[r2SCAN] U3Si (I4/mcm): formation energy from the elements = -0.2 eV atom⁻¹ [lab value: formation enthalpy -105 kJ/mol (at 298 K, by calorimetry)]
[vdW-DF2] Zr2RhAu6 (C2/m) (remark: doubtful: it includes the strain energy of another functional's geometry): formation energy from the elements = -0.3 eV atom⁻¹
[r²SCAN+rVV10] Y2GeCl2 (P-3m1), sheet, 1 layer: formation energy from the elements = -1.9 eV atom⁻¹
[r²SCAN+D3(BJ)] monoclinic AgBrCl (Cm): formation energy from the elements = -0.5 eV atom⁻¹
[HSE06] rhombohedral SnGeTe2 (R3m), 2D form, 1 monolayer (remark: doubtful: it includes the strain energy of another functional's geometry): formation energy from the elements = -0.1 eV atom⁻¹
[HSE06] Sc2IrCoGa4 (Amm2) (remark: doubtful: it includes the strain energy of another functional's geometry): formation energy from the elements = -0.6 eV atom⁻¹
[PET-OMAD-S (machine-learned potential)] monoclinic AlIn4NAs3Sb (Cm): formation energy from the elements = -0.1 eV atom⁻¹
[AM05] NaCu4Se3S (P3m1) (remark: doubtful: it includes the strain energy of another functional's geometry): formation energy from the elements = -0.3 eV atom⁻¹
[rev-vdW-DF2] monoclinic AlIn5Ga2Te4Se4 (Pm): formation energy from the elements = -0.4 eV atom⁻¹
[r²SCAN+rVV10] monoclinic ScNbFeSiGe (Cm): formation energy from the elements = -0.5 eV atom⁻¹
[LDA] orthorhombic MgTe2 (Pnnm) (remark: doubtful: it includes the strain energy of another functional's geometry): formation energy from the elements = -0.5 eV atom⁻¹
[PET-OMAD-S (machine-learned potential)] orthorhombic TaAg6Pt2 (Immm): formation energy from the elements = 0.1 eV atom⁻¹